DFT results

Task: estimate the rSCAN result for monoclinic TaZrGe2Si2 (space group C2) (remark: doubtful: it includes the strain energy of another functional's geometry).
Answer: formation energy per atom -0.40 eV/atom

Task: estimate the PET-OMAD-S (machine-learned potential) result for rhombohedral Sn2CSi (space group R3m).
Answer: formation energy per atom 0.52 eV/atom

Q: What does PET-OMat-S (machine-learned potential) give for orthorhombic Sn8AuSb (space group C222)?
A: The formation energy per atom is 0.01 eV/atom.

Q: What does MS2 give for rhombohedral ordered Sc0.2Ga0.4Al0.4N (space group R3m)?
A: The formation energy per atom is -1.11 eV/atom.

Task: estimate the PW91 result for hexagonal VCa3CAs2 (space group P-6m2) (remark: doubtful: it includes the strain energy of another functional's geometry).
Answer: formation energy per atom -0.32 eV/atom

Task: estimate the LAK result for orthorhombic CoMnLa (space group Imma) (remark: doubtful: it includes the strain energy of another functional's geometry).
Answer: formation energy per atom 0.16 eV/atom

Task: estimate the DFT-r2SCAN result for trigonal barium cobalt tantalate (space group P-3m1).
Answer: formation energy per atom -3.06 eV/atom

Task: estimate the DFT-PBEsol result for rock-salt indium mononitride.
Answer: formation energy per atom 0.14 eV/atom
Measurements on InN (P63mc) find a formation enthalpy of -4.8 kcal/mol (298 K).

Task: estimate the DFT-PBEsol result for CaCu5-type Ni5Y.
Answer: formation energy per atom -0.33 eV/atom
Measurements on Ni5Y (P6/mmm) find a formation enthalpy of -204.6 kJ/mol, or -0.3534 eV/atom (298 K, experimental value quoted from Pasturel et al.).

Task: estimate the WC result for Pt2GeNi (space group Pmn21) (remark: doubtful: it includes the strain energy of another functional's geometry).
Answer: formation energy per atom -0.18 eV/atom

Q: What does DFT (LDA) give for tetragonal VTiCa2O6 (space group P4/mmm) (remark: doubtful: it includes the strain energy of another functional's geometry)?
A: The formation energy per atom is -3.51 eV/atom.

Q: What does WC give for trigonal ordered AlAs0.5Sb0.5 (space group P3m1)?
A: The formation energy per atom is -0.27 eV/atom.

Q: What does DFT-PBE give for orthorhombic ordered PdGe0.25Si0.75 (space group Pmc2_1) (remark: doubtful: it includes the strain energy of another functional's geometry)?
A: The formation energy per atom is -0.47 eV/atom.

Task: estimate the RPBE result for hexagonal Rb4PBr (space group P-6m2) (remark: doubtful: it includes the strain energy of another functional's geometry).
Answer: formation energy per atom -0.54 eV/atom

Q: What does DFT-PBEsol give for cubic scandium monotelluride (space group F-43m)?
A: The formation energy per atom is -0.74 eV/atom.

Task: estimate the DFT-PBE result for tetragonal ZnCuSc2Si4 (space group P-4m2) (remark: doubtful: it includes the strain energy of another functional's geometry).
Answer: formation energy per atom -0.39 eV/atom